Computed values

| Crystal | Symmetry | System | Functional | Remark | Result | experiment |
|---|---|---|---|---|---|---|
| Sc3PtGaAl2Ge2 | Amm2 | - | DFT (r2SCAN) | - | unscreened intraband plasma energy 3.11 eV; lowest principal unscreened plasma frequency 2.69 eV; lowest-energy plasmon 15.97 eV; total solar absorptance of an opaque surface 50 %; daylight transmittance of a 10 nm film 20 %; hyperbolic bandwidth 0.00 eV | - |
| AgAuZn6 | R-3 | - | DFT (r2SCAN) | - | stiffness matrix element C11 157 GPa; stiffness matrix element C12 84.5 GPa; stiffness matrix element C13 65.8 GPa; stiffness matrix element C33 164 GPa; stiffness matrix element C44 30.8 GPa; stiffness matrix element C14 4.1 GPa | - |
| CuGaAlO4 | P4122 | - | DFT (r2SCAN) | - | stiffness matrix element C11 397 GPa; stiffness matrix element C12 108 GPa; stiffness matrix element C13 159 GPa; stiffness matrix element C33 245 GPa; stiffness matrix element C44 111 GPa; stiffness matrix element C66 50.5 GPa | - |
| Sr2CaWO6 | C2/m | - | DFT (r2SCAN) | - | Eg (r2SCAN, no SOC) 3.49 eV | Sr2CaWO6 (double perovskite, P21/c): band gap = 3.51 eV (powder, optical gap quoted from earlier work) |
| Ba5Ga2 | Ibam | - | DFT (r2SCAN) | - | mean Ba Bader volume 36.5 Å^3; mean Ga Bader volume 55.5 Å^3 | - |
| Ru6SiP3 | P21/m | 99Ru Mössbauer spectroscopy | DFT (r2SCAN) | - | site-averaged isomer shift δIS (rel. to Ru metal) -0.50 mm/s | - |
| TiZn3 | Pmmn | - | DFT (r2SCAN) | - | mean Ti Bader volume 11.7 Å^3; mean Zn Bader volume 15.8 Å^3 | - |
| InH3Br6 | R-3 | - | r2SCAN+rVV10 | - | distance to the convex hull 54 meV/atom; cohesive energy 2.36 eV per atom; calculated density 3.86 g/cm³ | - |
| Ti5TaIn4 | P4/mmm | - | DFT (r2SCAN) | - | volume 19 Å³/atom | - |
| Mn5Sb4 | I4/m | - | DFT (r2SCAN) | - | electric field gradient Vzz at Sb -6.85 ×10²¹ V/m²; EFG asymmetry (Sb) 0.01; absolute value of eQV_zz/h at the antimony nucleus 90.0 MHz; highest Sb NQR frequency 27.0 MHz | - |
| LuBe13 | Fm-3c | - | DFT (r2SCAN) | - | interband imaginary permittivity ε″ at 3 eV 14; interband imaginary permittivity ε″ at 5 eV 12 | - |
| PdAlO2 | R-3m | - | DFT (r2SCAN) | - | shear modulus of elasticity 103 GPa; Young's modulus 265 GPa; Poisson's ratio 0.29; calculated density 6.63 g/cm³; bulk modulus of elasticity 202 GPa; universal elastic anisotropy (AU) 2.0 | - |
| SrIr2In2 | P21/m | - | DFT (r2SCAN) | - | unscreened intraband plasma energy 3.46 eV; lowest principal unscreened plasma frequency 2.48 eV; lowest-energy plasmon 12.13 eV; plasmonic FOM (−Re ε/Im ε) at 633 nm 0.37; total solar absorptance of an opaque surface 40 %; daylight transmittance of a 10 nm film 26 % | - |
| GeO2 | C2 | - | hybrid DFT (HSE06) | - | calculated bandgap 5.4 eV | GeO2 (rutile, P42/mnm): band gap = 4.6 eV (single crystal, spectroscopic ellipsometry) |
| La4Ce3YN8 | R-3m | - | DFT (r2SCAN) | - | plasma frequency ωp 2.68 eV; rms Fermi velocity ⟨v_F²⟩^(1/2) 3.08 ×10⁵ m/s; figure of merit ρ0λ 28.5 ×10⁻¹⁶ Ω m²; smallest principal plasma frequency 2.52 eV; largest intraband plasma frequency 2.75 eV; electrical resistivity times electron mean free path (ρ·λ) for transport along the best axis 26.9 ×10⁻¹⁶ Ω m² | - |
| NaCu6Se4 | R-3m | - | DFT (r2SCAN) | - | optical dielectric constant (real part, 633 nm) 10; imaginary permittivity ε″ at 633 nm 2.8 | - |
| Ba2GaNbO6 | Fm-3m | - | DFT (r2SCAN) | - | electron DOS mass mde 7.8 m₀; effective conduction band density of states (300 K) 5.5e+20 cm^-3; CB1–CB2 separation 0.00 eV; hole effective mass mh* 2.0 m₀; m*_DOS,h 6.9 m₀; effective density of states in the valence band at 300 K 4.5e+20 cm^-3 | - |
| Sr2IrPdGa4 | Amm2 | - | DFT (r2SCAN) | metallic, and in good metals electrons carry most of the heat | B/G 2.23; longitudinal wave velocity 3.68 km s⁻¹; speed of sound (transverse waves) 1.95 km s⁻¹; vm 2.18 km s⁻¹; Debye temperature θD 233 K; amorphous limit of the lattice thermal conductivity 0.54 W m-1 K-1 | - |
| Y2Pt3Al | P63/mmc | - | DFT (r2SCAN) | - | nearest-neighbour bond length d(Pt–Al) 2.63 angstrom; nearest-neighbour bond length d(Y–Pt) 3.03 angstrom | - |
| LaIr2Zn2 | P4/mmm | - | DFT (r2SCAN) | - | D(EF) 0.46 per eV per atom | - |
| Na6GaAs3 | P-1 | - | DFT (r2SCAN) | - | ΔHf -0.6 eV per atom | - |
| Chevrel-phase EuMo6Se8 | - | - | DFT (r2SCAN) | - | absolute value of eQV_zz/h at the molybdenum nucleus 1.75 MHz; highest Mo NQR frequency 0.503 MHz | - |
| Tl3In2Br5 | C2/m | - | r2SCAN+rVV10 | - | distance to the convex hull 51 meV/atom; cohesive energy 2.79 eV per atom; calculated density 5.79 g/cm³; formation energy per atom including spin-orbit coupling -0.764 eV per atom | - |
| La12Fe6Sb | Im-3 | - | DFT (r2SCAN) | - | Bader partial charge averaged over La sites 0.81 e; Bader partial charge averaged over Fe sites -1.25 e; Bader partial charge averaged over Sb sites -1.84 e | - |